Crystal; Symmetry; Case; Method; Remark; Result; experiment
MgIn2S4; Imma; -; DFT-r2SCAN; -; E_coh 3.65 eV per atom; -
rhombohedral Bi2Te3; R-3m; -; PET-OMat, harmonic, on a structure that the potential relaxed and DFT didn't; without LO-TO splitting; highest phonon wavenumber at q = 0 (without LO–TO splitting) 131 cm-1; highest zone-centre phonon 133 cm⁻¹ (rhombohedral, 300 K, Raman)
zincblende mercury selenide; F-43m, no. 216; -; PET-OMAD, harmonic, on a structure that the potential relaxed and DFT didn't; -; long-wavelength transverse optical (TO) phonon frequency 125 cm-1; zone-centre TO phonon 121 cm⁻¹ (cubic)
LiBO2; P21/c; -; SCAN; -; "lattice constant a 5.820 angstrom; b-axis length 4.343 angstrom; length of lattice vector c 6.374 angstrom; unit-cell angle β 115.24 degrees"; a = 5.853, b = 4.346 Å (monoclinic, infinite BO2 chains, single crystal, P2_1/c setting, single-crystal XRD, on the paper's own axes)
Y-124 (Y-124); -; -; revTPSS; -; spin moment of copper 0.00 Bohr magnetons; -
AlTa2C MAX phase; P63/mmc, no. 194; -; DFT (LDA); -; "shear modulus of a randomly oriented polycrystal 134 GPa; polycrystalline Young's modulus E 333 GPa; effective isotropic Poisson ratio 0.240; elastic stiffness coefficient c11 372 GPa; elastic stiffness coefficient c12 126 GPa; elastic stiffness coefficient c13 143 GPa"; shear modulus 121 GPa (211 MAX phase), Young's modulus 292 GPa (polycrystal, experiment), Poisson's ratio 0.2 (211 MAX phase)
chalcopyrite silver gallium selenide; I-42d, no. 122; -; r2SCAN0; -; mean atomic volume 24.7 Å³ per atom; volume 24.42 Å³/atom (diffraction)
orthorhombic nickel sulfate (NiSO4); Cmcm, no. 63; -; BLYP; in its own antiferromagnetic order; magnetic moment per atom 0.00 μB/atom; -
orthorhombic cesium tetrachloromercurate (Cs2HgCl4); Pnma, no. 62; -; vdW-DF-cx, Reuss's bound, as under hydrostatic pressure; -; bulk modulus K 10 GPa; -
V2CAs; P63/mmc; -; revPBE; -; "lattice constant a 3.121 angstrom; length of lattice vector c 11.458 angstrom"; a = 3.11, c = 11.3 Å (MAX phase)
C15 Pt2Pr; -; -; optB86b-vdW; -; mean atomic volume 19.6 Å³ per atom; volume 19.09 Å³/atom (diffraction)
calcite calcium carbonate; R-3c, no. 167; -; MS2; -; "lattice constant a 5.004 angstrom; length of lattice vector c 17.061 angstrom"; a = 4.99, c = 17.062 Å (calcite, powder, precipitated at 80 C, no additive, XRD)
monoclinic Li6Rb5B11O22; C2, no. 5; -; vdW-DF-cx; -; "lattice constant a 11.660 angstrom; b-axis length 7.163 angstrom; length of lattice vector c 13.764 angstrom; unit-cell angle β 106.69 degrees"; -
rocksalt chromium nitride; -; -; BEEF-vdW; -; heat of formation -0.46 eV per atom; formation enthalpy -117 kJ/mol, or -0.606 eV/atom (298 K)
cubic Laves phase Al2Lu; Fd-3m, no. 227; -; PBE+D3; -; lattice constant a 7.651 angstrom; a = 7.742 Å (Cu2Mg type)
orthorhombic CuLa3O2S3; Pnma, no. 62; on the r2SCAN structure; PBE0; -; theoretical bandgap energy 2.53 eV; -
delta-Ni3Nb; -; -; vdW-DF-cx; -; mean atomic volume 12.0 Å³ per atom; volume 12.32 Å³/atom (diffraction)
fluorite calcium fluoride; -; -; r2SCANh; -; theoretical bandgap energy 9.07 eV; band gap 12.1 eV
orthorhombic In2La2BaSe7; Pbam, no. 55; on the r2SCAN+rVV10 structure; DD-r2SCANH with spin-orbit coupling; -; theoretical bandgap energy 1.76 eV; -
tetragonal bismuth copper oxyselenide (BiCuOSe); P4/nmm, no. 129; on the r2SCAN structure; DFT-HSE06; -; theoretical bandgap energy 1.13 eV; band gap 0.82 eV (ZrSiCuAs type)
cubic perovskite KMnF3; Pm-3m; -; revPBE; -; spin moment of manganese 4.20 Bohr magnetons; ordered moment 5 μB (perovskite, for Mn)
monoclinic AsSeI; P21/c, no. 14; -; revPBE; it relaxed far from the starting structure; heat of formation -0.16 eV per atom; -
ZB indium arsenide; -; on the r2SCAN+rVV10 structure; HISS; -; theoretical bandgap energy 0.74 eV; band gap 0.41 eV (12 K, photoluminescence)
orthorhombic germanium monosulfide; -; -; vdW-DF3-opt2; -; heat of formation -0.34 eV per atom; formation enthalpy -69 kJ/mol, or -0.358 eV/atom (orthorhombic)